First-principles data

* C2H7ClN4O4S in P-1: r2SCAN+rVV10 volume 10 Å³ per atom [experimental value: volume = 11.04 Å³/atom (295 K, diffraction)]
* BaSrSnGe in Amm2: r2SCAN mean Bader basin volume (Ba) 31.2 Å³, mean Bader basin volume (Sr) 23.2 Å³, mean Bader basin volume (Sn) 44.0 Å³, mean Bader basin volume (Ge) 38.9 Å³
* C13H13CuKN2O3S in P-1: r2SCAN+rVV10 hole mass (at 24° from [1−10]) 7.0 m_e, hole mass (at 9° from [01−1]) 24 m_e, hole mass (at 13° from [111]) 47 m_e
* Mg2InIrO6 in R3: r2SCAN electrons per atom (filled shells, O 2p) 5.1, band centre from the valence band top (filled shells, O 2p) -3.63 eV
* ScCoCuSi2 in I-4m2: r2SCAN magnetisation 0.22 T, spin polarisation at Fermi level 0.0 %
* CaCl2·H2O in Pnma: r2SCAN+rVV10 mean Bader charge (Ca) 1.63 e, mean Bader charge (O) -1.27 e, mean Bader charge (H) 0.62 e, mean Bader charge (Cl) -0.80 e
* BaCuMg2S4 in Cmcm: r2SCAN electrons per atom (filled shells, Ba 5p) 6.0, band centre from the Fermi level (filled shells, Ba 5p) -12.21 eV, electrons per atom (filled shells, Cu 3d) 9.6, band centre from the Fermi level (filled shells, Cu 3d) -2.43 eV, electrons per atom (filled shells, S 3p) 5.3, band centre from the Fermi level (filled shells, S 3p) -2.28 eV
* YbCo(OH)2Cl2 in Pm: r2SCAN+U+rVV10 net moment 0.4 μB per atom
* HfIrGe in P-62m: r2SCAN nearest neighbours (Ir–Ge) 2.50 Å, nearest neighbours (Hf–Ge) 2.78 Å
* Zr6Pt7Ga16 in Fm-3m: r2SCAN states at Fermi level with spin-orbit coupling 0.27 per eV per atom
* FePt4Ag in P4/mmm: r2SCAN electrons per atom (filled shells, Fe 3d) 6.5, band centre from the Fermi level (filled shells, Fe 3d) -3.56 eV, electrons per atom (filled shells, Pt 5d) 9.0, band centre from the Fermi level (filled shells, Pt 5d) -3.15 eV, electrons per atom (filled shells, Ag 4d) 9.8, band centre from the Fermi level (filled shells, Ag 4d) -4.37 eV
* Ti3PtN in I4/mcm: r2SCAN nearest neighbours (Ti–N) 2.06 Å, nearest neighbours (Ti–Pt) 2.67 Å